Calculated properties

At the HSE06 level, the Pb3S2Se(11-20) surface (space group P-3m1) (t_film = 4.2 Å) shows an electron affinity of 2.9 eV. At the PBEsol level, a neutral Zr vacancy in a sheet of HfZr2S6 (27-atom cell) (remark: doubtful) shows an electron affinity of 5.1 eV. Experimentally, SiO2 (amorphous) has an electron affinity of 0.9 eV (300 K, approximate). According to r²SCAN, the rutile-type silicon dioxide(110) surface (t_film = 6.0 Å) has an electron affinity of 3.4 eV. Measurements on SnO2 (P42/mnm) find an electron affinity of 4.8 eV. At the revTPSS level, the (100) surface of rutile SnO2 (space group P42/mnm) (12.1 Å film) shows an electron affinity of 6.3 eV. Measurements on InSe (layered, R3m) find an electron affinity of 4.45 eV (few layers). At the PBE+D3(BJ) level, a sheet of monoclinic InSe (space group C2/m) (2 layers) shows an electron affinity of 4.0 eV. According to PBE+D3(BJ), the (11-20) surface of CaCdAsBr (space group P-6m2) (7.2 Å film) has an electron affinity of 2.8 eV. According to PBEsol, the platinum(IV) sulfide(111) surface (space group Pa-3) (t_film = 10.1 Å) has an electron affinity of 5.9 eV. In the lab, the (110) surface of GaAs (F-43m) shows an electron affinity of 4.07 eV (single crystal, (110) face, photoelectric threshold minus gap). According to HSE06@PBE, the cubic gallium(III) arsenide(110) surface (t_film = 22.4 Å) has an electron affinity of 4.1 eV. According to PBEsol, a (11-20) film of AlN (about 8 Å thick) has an electron affinity of 3.0 eV. At the PBE level, the GaInPAs(11-20) surface (space group P3m1) (t_film = 4.1 Å) shows an electron affinity of 3.6 eV. According to revPBE+D3(BJ), a sheet of AlInSe2 (remark: doubtful) has an electron affinity of 4.1 eV. At the LDA level, a sheet of BiSbSe2Te (space group R3m) (3-layer) (remark: doubtful) shows an electron affinity of 5.7 eV.